Task: estimate the GGA-PBEsol result for WMo₃S₃Te₅ (#6) (biaxially strained by +0.8% in the (001) plane).
Answer: electron band mass 0.63 mₑ

Task: estimate the GGA-PBE result for Pb₂CGe (#8).
Answer: near-Fermi-level density of states (DOS, window half-width ≈ 0.2 eV) 0.193 states/eV per atom

Task: estimate the r²SCAN result for AuAlSn2 (P-3m1) (on the lattice of AuInSn2).
Answer: calculated energy band gap 0.0 eV

Q: What does GGA-PBE give for CoAuCu₂Sn₄ (#156) (under an applied pressure of 1.5 GPa)?
A: The lattice parameter a is 4.107 angstrom, the lattice parameter c is 10.58 angstrom, the D_calc is 9.215 g cm⁻³, the ⟨d_NN⟩ is 2.616 angstrom, the shortest bond length from Co to its first coordination sphere is 2.515 angstrom and the longest Co–neighbour distance in the first coordination sphere is 2.694 angstrom.

Task: estimate the PBE+D3(BJ) result for CdCl2 (R-3m).
Answer: lattice parameter a 3.858 angstrom, lattice parameter c 17.46 angstrom, D_calc 4.057 g cm⁻³, ⟨d_NN⟩ 2.655 angstrom, shortest bond length from Cl to its first coordination sphere 2.655 angstrom and longest Cl–neighbour distance in the first coordination sphere 2.655 angstrom
When it is measured, a = 3.846 Å (CdCl2 type) and the density is 4.05 g/cm³ (hexagonal).

Q: What does PBE+D3(BJ) give for LiCH3O3 (Pna21) (-0.5% biaxial strain in the (001) plane)?
A: The lattice parameter a is 9.868 angstrom, the lattice parameter c is 4.844 angstrom, the D_calc is 1.528 g cm⁻³, the ⟨d_NN⟩ is 1.207 angstrom, the shortest bond length from H to its first coordination sphere is 0.990 angstrom and the longest H–neighbour distance in the first coordination sphere is 1.109 angstrom.
Experiment gives LiCH3O3 (Pna21) a = 9.974, b = 6.41, c = 4.833 Å (single crystal, 110 K, high-resolution single-crystal X-ray diffraction, on the paper's own axes).

Q: What does HSE03 give for WVS3Se (P3m1)?
A: The largest atomic spin magnetic moment is 0.998 μ_B.

Task: estimate the GGA-PBEsol result for LiCoPO4 (I-4).
Answer: lattice parameter a 4.750 angstrom, lattice parameter c 7.321 angstrom, D_calc 3.233 g cm⁻³ and ⟨d_NN⟩ 1.672 angstrom

Task: estimate the revPBE+D3(BJ) result for matlockite-type CaHBr (biaxially strained by -1% in the (001) plane) (remark: doubtful: it relaxed to a cell whose proportions differ from the given one's by over 8%).
Answer: lowest optical phonon frequency at Γ (imaginary shown as negative) 100.5 1/cm

Q: What does LDA give for B2 CuZr (biaxially strained by +3% in the (111) plane)?
A: The volume is 17 A^3/atom.

Q: What does GGA-PBEsol give for a sheet of BiSb₃Te₆ (both in-plane lattice constants changed by +1%)?
A: The conduction band minimum below the vacuum level is 4.5 eV.

Q: What does PBE0@PBE give for a sheet of Sn2ZrPtS4Se4?
A: The calculated energy band gap is 1.8 eV.

Task: estimate the GGA-PBEsol result for PtPdSi₂ (#31).
Answer: near-Fermi-level density of states (DOS, window half-width ≈ 0.2 eV) 0.231 states/eV per atom

Q: What does AM05 give for Y₃In₂N₅ (#166)?
A: The electron band mass is 0.49 mₑ.

Q: What does GGA-PBE give for SrAl2ZrO6 (Imm2)?
A: The lattice parameter a is 5.365 angstrom, the unit-cell parameter b is 7.518 angstrom, the lattice parameter c is 5.269 angstrom, the D_calc is 5.138 g cm⁻³, the ⟨d_NN⟩ is 1.974 angstrom and the shortest bond length from Al to its first coordination sphere is 1.854 angstrom.

Task: estimate the GFN1-xTB (tight binding) result for rock-salt TiC (Fm-3m) (+1% uniaxial strain along [001]).
Answer: lowest optical phonon frequency at Γ (imaginary shown as negative) 350.3 1/cm